K2La2USe6 (C2/m); r2SCAN+rVV10; mean Bader basin volume (K): 22.5 Å³; mean Bader basin volume (La): 22.3 Å³; mean Bader basin volume (U): 21.1 Å³; mean Bader basin volume (Se): 41.6 Å³
BaZnTi2O6 (C2/c); DFT (r2SCAN); quadrupole coupling size (Zn): 11.9 MHz; highest NQR line (Zn): 3.17 MHz; field gradient Vzz (Ti): -2.20 ×10²¹ V/m²; field gradient's asymmetry (Ti): 0.72; quadrupole coupling size (Ti): 13.2 MHz; highest NQR line (Ti): 2.66 MHz
Y2Pt3AgGe4 (P-4m2); DFT (r2SCAN); resistivity times mean free path along worst axis: 19.3 ×10⁻¹⁶ Ω m²
La2MgCo2 (Immm); DFT (r2SCAN); plasma frequency: 2.04 eV; rms Fermi velocity: 2.76 ×10⁵ m/s; resistivity times mean free path: 35.3 ×10⁻¹⁶ Ω m²; lowest plasma frequency: 1.83 eV; highest plasma frequency: 2.36 eV; resistivity times mean free path along best axis: 27.4 ×10⁻¹⁶ Ω m²
barium metasilicate (P21/c); DFT (r2SCAN); mean Bader charge (Ba): 1.64 e; mean Bader charge (Si): 3.30 e; mean Bader charge (O): -1.65 e
C10H7F2N3O (P-1); r2SCAN+rVV10; electron density of states mass: 18 m_e; effective density of conduction states at 300 K: 1.9e+21 per cm³; distance to the next conduction band: 0.11 eV; hole mass: 3.0 m_e; hole density of states mass: 4.4 m_e; effective density of valence states at 300 K: 2.3e+20 per cm³
ScMo2O7F (P2/c); DFT (r2SCAN); gap slope with pressure: -29.2 meV/GPa; calculated gap slope with log volume: 3.28 eV; calculated least direct gap slope with log volume: -0.44 eV; hydrostatic bulk modulus: 112 GPa
caesium ozonide (P21/c); DFT (r2SCAN); elastic constant (C46): -0.1 GPa
Eu2FeSbO6 (C2/m); r2SCAN+U; states at the Fermi level per eV per atom of its element (Eu 5d): 0.046; states at the Fermi level per eV per atom of its element (Eu 4f): 4.39; states at the Fermi level per eV per atom of its element (Fe 3d): 0.41; states at the Fermi level per eV per atom of its element (Sb 5s): 0.003; states at the Fermi level per eV per atom of its element (Sb 5p): 0.002; states at the Fermi level per eV per atom of its element (O 2p): 0.053
KMg2Cd2As3 (R-3m); r2SCAN+rVV10 shifted to the HSE06 gap; refractive index at long wavelengths: 3.03; electronic permittivity: 9.19; refractive index at 589 nm: 3.31; birefringence at long wavelengths: 0.292; birefringence at 589 nm: 0.063; onset of direct absorption at 1 per μm: 0.92 eV
Th2CuC2 (I4/mmm); DFT (r2SCAN); plasma frequency: 3.68 eV; rms Fermi velocity: 4.34 ×10⁵ m/s; resistivity times mean free path: 18.1 ×10⁻¹⁶ Ω m²; lowest plasma frequency: 3.42 eV; highest plasma frequency: 3.80 eV; resistivity times mean free path along best axis: 17.7 ×10⁻¹⁶ Ω m²
Ca2Pd7InP3 (I-4m2); DFT (r2SCAN); electrons per atom (filled shells, Pd 4d): 9.3; band centre from the Fermi level (filled shells, Pd 4d): -3.39 eV; electrons per atom (filled shells, In 5s): 1.2; band centre from the Fermi level (filled shells, In 5s): -6.02 eV; electrons per atom (filled shells, In 5p): 2.0; band centre from the Fermi level (filled shells, In 5p): -3.81 eV
RbAg2BiBr6 (R3); r2SCAN+rVV10; mean electron mass: 0.80 electron masses
Y3Zr3Rh9Si2 (P-62m); DFT (r2SCAN); mean Bader charge (Y): 1.74 e; mean Bader charge (Zr): 1.62 e; mean Bader charge (Rh): -1.25 e; mean Bader charge (Si): 0.56 e
Sr2CuF7 (C2/c); r2SCAN shifted to the HSE06 gap; onset of direct absorption at 1 per μm: 2.97 eV; calculated onset above band gap: 0.07 eV; onset of direct absorption at 10 per μm: 5.09 eV; direct absorption at 589 nm: 0.00 per μm; efficiency of an ideal solar cell 0.5 μm thick by direct absorption: 4.7 %
Ca3Rh2Sn7 (Cmmm); DFT (r2SCAN); states at the Fermi level per eV per atom of its element (Ca 3d): 0.30; states at the Fermi level per eV per atom of its element (Rh 4d): 0.53; states at the Fermi level per eV per atom of its element (Sn 5s): 0.086; states at the Fermi level per eV per atom of its element (Sn 5p): 0.41
CuAu2InTe4 (I-42m); r2SCAN+rVV10; shear modulus: 11.1 GPa; Young's modulus: 31.4 GPa; Poisson ratio: 0.41; density: 7.62 g/cm³; hydrostatic bulk modulus: 59.1 GPa; universal anisotropy index: 2.0
MgIr4Sn6 (I-42m); DFT (r2SCAN); mean Bader charge (Mg): 1.60 e; mean Bader charge (Ir): -1.31 e; mean Bader charge (Sn): 0.61 e
PbTe3 (P4/mmm); r2SCAN+rVV10; bulk modulus: 49 GPa
LaZrNi2As2 (P-3m1); DFT (r2SCAN); electrons per atom (filled shells, La 5d): 2.2; band centre from the Fermi level (filled shells, La 5d): -2.56 eV; electrons per atom (filled shells, La 4f): 0.2; band centre from the Fermi level (filled shells, La 4f): -2.03 eV; electrons per atom (filled shells, Zr 4d): 3.1; band centre from the Fermi level (filled shells, Zr 4d): -2.65 eV
MgCu6Al6 (Immm); DFT (r2SCAN); permittivity at 633 nm (ε1): -6.5; permittivity at 633 nm (ε2): 26
CsCdScO3 (Cmcm); r2SCAN shifted to the HSE06 gap; onset of direct absorption at 1 per μm: 4.66 eV; calculated onset above band gap: 0.67 eV; onset of direct absorption at 10 per μm: 5.30 eV; direct absorption at 589 nm: 0.00 per μm; efficiency of an ideal solar cell 0.5 μm thick by direct absorption: 0.0 %
RhPtZnGa (Pmmm); DFT (r2SCAN); absorption of a small sphere in water (400 to 700 nm): 17 μm²/μm³; absorption of a small sphere in water (700 to 1350 nm): 5.8 μm²/μm³
BaV2(P2O7)2 (C2/c); r2SCAN+U shifted to the HSE06 gap; onset of direct absorption at 1 per μm: 3.48 eV; calculated onset above band gap: 0.28 eV; onset of direct absorption at 10 per μm: 5.56 eV; direct absorption at 589 nm: 0.00 per μm; efficiency of an ideal solar cell 0.5 μm thick by direct absorption: 1.1 %
Y2NiMnO6 (C2/m); hybrid DFT (HSE06); sizes of the largest moments within atomic spheres (Mn): 2.70 μB; sizes of the largest moments within atomic spheres (Ni): 1.66 μB [experiment: Y2NiMnO6 (P21/c): ordered moment = 3.12 μB (for Mn, 10 K, neutron powder diffraction), ordered moment = 1.77 μB (for Ni, 10 K, neutron powder diffraction)]
GaAlS3 (Pnma); DFT (r2SCAN); distance to the next valence band: 0.02 eV
NiMnTi2O6 (R3); r2SCAN+U; gap slope with pressure: -16.1 meV/GPa; calculated gap slope with log volume: 2.99 eV; calculated least direct gap slope with log volume: 3.02 eV; log moment slope with log volume: 0.07; hydrostatic bulk modulus: 186 GPa
Mg2NbPt3Bi3 (Cc); DFT (r2SCAN); mean Bader charge (Mg): 1.62 e; mean Bader charge (Nb): 1.43 e; mean Bader charge (Pt): -1.62 e; mean Bader charge (Bi): 0.06 e
TiNbMoZn (P4mm); DFT (r2SCAN); resistivity times mean free path along worst axis: 12.5 ×10⁻¹⁶ Ω m²
AgTi3S6 (R-3); DFT (r2SCAN); states at the Fermi level: 0.42 per eV per atom
ordered Zr0.75Ti0.25Au (P4mm); DFT (r2SCAN); unscreened plasma energy of free electrons: 3.96 eV; least unscreened plasma energy over polarisations: 3.44 eV; lowest plasmon: 13.32 eV; sunlight absorbed by an opaque piece: 45 %; daylight through a 10 nm film: 19 %; width of hyperbolic range: 0.00 eV
Cs2TlTcCl6 (Fm-3m); r2SCAN+rVV10 shifted to the HSE06 gap; refractive index at long wavelengths: 1.90; electronic permittivity: 3.61; refractive index at 589 nm: 1.94; onset of direct absorption at 1 per μm: 2.04 eV; calculated onset above band gap: 0.00 eV; onset of direct absorption at 10 per μm: 4.71 eV